Formula, Space group, System, Method, Remark, Result, experimental value
antiperovskite SnCa3O, -, -1.5% uniaxial deformation along [111], rev-vdW-DF2, -, V/N 22.2 A^3/atom, unstrained SnCa3O (Pm-3m): volume 22.59 Å³/atom (diffraction)
TiGaSi, Cmcm, -, DFT (PBEsol), -, K_0 129 GPa, -
PbGe3Si2N8, No. 166, -, LDA+SOC, doubtful: it includes the strain energy of another functional's geometry, formation energy per atom -0.26 eV per atom, -
SrLiSb, P-6m2, -, AM05, -, formation energy per atom -0.83 eV per atom, -
In2PtPd, No. 225, -, HSE12s, -, V/N 17.5 A^3/atom, -
Al3Ga4PAs6, No. 160, +1.5% uniaxial deformation along [0001], DFT (r2SCAN), -, V/N 22.7 A^3/atom, -
Hf2N, No. 141, same cell size and shape as Ti2N, TM, -, DOS near E_F (about ±0.2 eV) 0.374 states/eV per atom, -
Ag3CrSe4, No. 215, -, PBEsol+SOC, -, net magnetic moment μ 0.14 μ_B/atom, -
enargite-type Cu3PS4, -, +1.6% isotropic strain within the (001) plane, DFT (r2SCAN), -, min. optical phonon freq. at Γ (imag. as negative) 67.18 1/cm; average ε_∞ 8.639; directionally averaged long-wavelength refractive index 2.939, -
MnLa2Ba, No. 160, -, MACE-MPA-0 (machine-learned potential), -, V/N 38.7 A^3/atom, -
GaTaO4, Cmmm, -, PET-MAD-S 1.6 (machine-learned potential), without LO-TO splitting, maximum zone-center phonon frequency (no LO-TO splitting) 824 1/cm, -
alpha-Ta2C, -, +0.8% isotropic strain within the (11-20) plane, MACE-MPA-0 (machine-learned potential), -, total energy per atom referenced to zero strain 3.047 meV/atom; mean in-plane stress σ_∥ (positive = tensile) 4.345 GPa, -
SnAgCu, No. 129, -, DFT (r2SCAN), -, calculated VBM–CBM gap 0.00 eV, -
In2HgSe2Te2, No. 5, -, r²SCAN+rVV10, -, direction-averaged hole mass m_h (harmonic mean) 0.188 m0, -
WNi3, P63/mmc, -, DFT (LDA), -, DOS near E_F (about ±0.2 eV) 0.962 states/eV per atom, -
InLuY2Mg2, No. 164, -, DFT (PBEsol), -, V/N 25.4 A^3/atom, -
Ba2SiO4, No. 139, -, WC, -, calculated VBM–CBM gap 2.92 eV, -
Sn2Ru6Zr3Ge, No. 71, -, DFT (r2SCAN), doubtful: the gap is so narrow that the bands may be crossed or inverted, calculated VBM–CBM gap 0.02 eV, -
In7P3As3Sb, No. 160, -, DFT (PBEsol), -, elastic constant C44 23.43 GPa; ν_VRH 0.300; empirically estimated Vickers hardness 3.972 GPa; polycrystalline longitudinal sound velocity 4.169 km s⁻¹; transverse acoustic velocity v_T in polycrystalline form 2.228 km s⁻¹; Debye temperature (elastic) 244.5 K, -
Sn5Si7, No. 8, -, DFT (LDA), -, DOS near E_F (about ±0.4 eV) 0.135 states/eV per atom, -
Cd4MgS2Se3, No. 160, -1.5% uniaxial deformation along [0001], DFT (LDA), -, total energy per atom referenced to zero strain 1.200 meV/atom; stress along the uniaxial loading direction (positive for tension) -0.979 GPa, -
GaInSc2O6, No. 164, under an applied pressure of 3 GPa, hybrid DFT (HSE06), -, V/N 11.9 A^3/atom, -
Ga4SeS5, No. 8, -, vdW-DF3-opt1, -, energy relative to the composition-weighted average of Ga2S3 and Ga2Se3 in their Cmc21 forms 7.594 meV/atom, -
Ag2BaSiTe3Se, No. 8, -, vdW-DF2, -, formation energy per atom -0.61 eV per atom, -